## Heusler FeCo2Ge
DFT (r2SCAN) results
volume: 12 Å³ per atom

## Ti9C4O2 (P-3c1)
DFT (r2SCAN) results
density: 4.86 g/cm³
energy above competing phases: 91 meV/atom
cohesive energy: 6.52 eV/atom
states at Fermi level: 0.69 per eV per atom

## orthorhombic SnMgN2
evGW0 from r2SCAN results
least direct gap by evGW0: 2.68 eV
experiment: SnMgN2 (alloy, Fm-3m): band gap = 2.3 eV

## V16CoZn15O48 (P1)
r2SCAN+U results
shear modulus: 47 GPa
Young's modulus: 127 GPa

## NiTiGe (Pnma), (112) face, NSP calculation
DFT (r2SCAN) results
surface energy: 2.0 J/m²

## Ti18Si36N (Amm2), NSP calculation
DFT (r2SCAN) results
formation energy: -0.5 eV per atom

## ScNbN2 (P63/mmc)
hybrid DFT (HSE06) results
theoretical least direct gap: 0.40 eV
density: 6.47 g/cm³
energy above competing phases: -118 meV/atom

## Zr6AlN4 (Cmcm), neutral Va_N center
DFT (r2SCAN) results
change of the net moment by a vacancy: 0.00 μB

## Sc3LaTe6 (P2_1/m)
hybrid DFT (HSE06) results
theoretical least direct gap: 0.53 eV
density: 5.73 g/cm³
energy above competing phases: 34 meV/atom

## CrNdO3 (Pnma)
r2SCAN+U results
formation energy: -3.2 eV per atom

## InYSr (P6_3/mmc), (11-24) face
DFT (r2SCAN) results
work function: 3.0 eV

## layered perovskite Ti2Ca3O7
the study of doping limits (r2SCAN, against HSE06's band edges) results
n-type doping limit below the conduction-band bottom: -0.85 eV
p-type doping limit above the valence-band top: 1.49 eV